DFT results

DFT-PBEsol predicts that CdSb2 (P-3m1) has a volume of 27.1 A^3/atom.
HSE06+D3 gives iodine monochloride (Cmcm) a volume of 38.8 A^3/atom. In the lab, ICl (P21/c) shows a volume of 35.72 Å³/atom (diffraction).
DFT-PBEsol gives CInVZr (P-3m1) a volume of 15.5 A^3/atom.
HSE12s predicts that ordered In0.2Ga0.8Sb (R3m) (at 1.5 GPa) has a volume of 29.3 A^3/atom.
HSE06+D3 gives Al4At4SeTe3 (P1) (at 2 GPa) a volume of 32.9 A^3/atom.
MACE-MPA-0 (machine-learned potential) predicts that O4ScY7 (C2) has a volume of 19.5 A^3/atom.
PET-MAD-S 1.6 (machine-learned potential) predicts that CoO2Pd delafossite (-1.2% biaxial strain in the (0001) plane) has a volume of 10.0 A^3/atom.
HISS+SOC gives N8Si3Zr3 (R-3m) a volume of 10.7 A^3/atom.
DFT-HSE06 gives Rh7Ta (Fm-3m) a volume of 13.9 A^3/atom.
SevenNet-0 (machine-learned potential) gives C2MoNbV2 (P4mm) a volume of 11.8 A^3/atom.
DFT-r2SCAN predicts that GaGeKSe4 (I-4) has a volume of 29.9 A^3/atom.
MACE-MPA-0 (machine-learned potential) gives Cs3La3TeS5 (Cm) a volume of 35.2 A^3/atom.